When Al3Ni2Mn in P4/mmm is calculated with PET-OMat-S (machine-learned potential), the lowest zone-center optical phonon frequency (negative if imaginary) is 140.9 cm^-1.

We ran TASK on MgNaAsO4 in I-4 (remark: doubtful) and found that its hole conductivity effective mass (directional harmonic mean) is 7.217 mₑ.

We ran SG4 on Zn2Hg5Te7 in I-4m2 and found that its theoretical E_gap is 0.0 eV.

When AlGa4BN6 in R3 is calculated with TASK, the theoretical E_gap is 4.0 eV.

When MoGe in Pm-3m is calculated with HSEsol, the electronic density of states near the Fermi level (within about 0.2 eV) is 0.913 states/eV per atom.

We ran PET-OMAD-S (machine-learned potential) on PdNb2Zr2 in I4/mmm and found that its B0 is 131 GPa.

When HfY3Mg2 in P4/mmm is calculated with HSE06, the electronic density of states near the Fermi level (within about 0.2 eV) is 0.587 states/eV per atom.

We ran GGA-PBEsol on BaZnIn3 in I4mm (remark: doubtful) and found that its free-carrier plasma energy in the c direction is 4.205 eV and its out-of-plane (c-axis) ρλ product is 22.55 10⁻¹⁶ Ω m².

When TaTi2Ge3 in P2/m is calculated with HSE06, the theoretical E_gap is 0.0 eV.

When ZnFeRuTa in F-43m is calculated with SevenNet-l3i5 (machine-learned potential), the GH is 44.44 GPa, the VRH-averaged elastic modulus E is 125.3 GPa, the elastic tensor component C11 is 266.1 GPa, the elastic tensor component C12 is 212.4 GPa, the elastic tensor component C44 is 62.33 GPa and the Voigt-Reuss-Hill Poisson ratio ν_VRH is 0.409.

We ran DD-PBE0 on Sc2MgSe4 in R3m and found that its theoretical E_gap is 1.5 eV. Measurements on Sc2MgSe4 (Fd-3m) find a band gap of 2.3 eV (powder, optical absorption).

When MoW2Nb3 in P2/m (+2.25% uniaxial strain along [001]) is calculated with PET-OMat-S (machine-learned potential), the lowest zone-center optical phonon frequency (negative if imaginary) is 101.5 cm^-1.

When TaSi3Ge4 in Pm is calculated with GGA-PBEsol (remark: without LO-TO splitting), the highest phonon wavenumber at q = 0 (without LO–TO splitting) is 438 cm^-1.

We ran TM on NiZrB4 in Cmmm (remark: doubtful: it includes the strain energy of another functional's geometry) and found that its enthalpy of formation is -0.7 eV/atom.

When Sn4NiPd2 in R-3m is calculated with HSE06 (remark: without LO-TO splitting), the highest phonon wavenumber at q = 0 (without LO–TO splitting) is 243 cm^-1.

We ran HSE06 on CrB-type ScSi (at 7.5 GPa) and found that its electronic density of states near the Fermi level (within about 0.2 eV) is 0.382 states/eV per atom and its Fermi velocity averaged over the Fermi surface is 5.886 10⁵ m/s.

We ran r²SCAN+SOC on Ga6Ca in P4/mmm and found that its electronic density of states near the Fermi level (within about 0.2 eV) is 0.285 states/eV per atom.

When NaBHfO4 in I-4 is calculated with RPA@r²SCAN, the enthalpy of formation is -2.8 eV/atom.

We ran HSE06 on CuPd2Zn in Fm-3m and found that its lowest zone-center optical phonon frequency (negative if imaginary) is 154.8 cm^-1.

When GaBAs2 in R3m (at 2.5 GPa) is calculated with HSE06, the atomic volume is 18 Å3/atom.

We ran rev-vdW-DF2 on Nb2CuSb3 in P-4m2 (+0.75% uniaxial strain along [001]) and found that its electronic density of states near the Fermi level (within about 0.2 eV) is 0.605 states/eV per atom, its total energy per atom referenced to zero strain is 0.644 meV/atom and its applied uniaxial stress (σ > 0 for tension) is 1.343 GPa.

We ran TM on InSc2N in R-3m and found that its atomic volume is 17 Å3/atom.

We ran GGA-PBEsol on RhWV2 in P4/mmm (remark: without LO-TO splitting) and found that its highest phonon wavenumber at q = 0 (without LO–TO splitting) is 291 cm^-1.

We ran LDA on Zn2AuMg in I-4m2 and found that its theoretical E_gap is 0.0 eV.